r²SCAN, with independent particles run on Tm6RuO12 [R-3] finished: film extinction coefficient at 193 nm = 0.49, thin-film refractive index (n) at λ = 193 nm = 2.15
DFT (r2SCAN) run on Cd1 Mg2 Te5 Zn2 [I-4m2] finished: lattice contribution to the thermal conductivity along a at room temperature (Boltzmann transport, r2SCAN functional) = 7.14 W/(m·K), BTE-calculated b-direction phonon thermal conductivity κph at room temperature in r2SCAN = 7.14 W/(m·K), lattice thermal conductivity along the c axis at room temperature (BTE, r2SCAN) = 4.11 W/(m·K), Λ50 at room temperature (phonon BTE, r2SCAN) = 103.8 nm, κL (avg., isotopically pure, 300 K, r2SCAN-BTE) = 6.31 W/(m·K), four-phonon (4ph) share of scattering among the phonons responsible for heat transport at room temperature from the Peierls–Boltzmann equation in r2SCAN = 19.5 %
DFT (r2SCAN) run on Ca2RuO4 [P21/c] finished: atomic volume = 13 Å3/atom; vs measured: Ca2RuO4 (Pbca): volume = 12.69 Å³/atom (diffraction)
r²SCAN+rVV10 run on Cd1 Mg2 Se5 Zn2 [Cmc21] finished: shear modulus = 20 GPa, tensile modulus = 53 GPa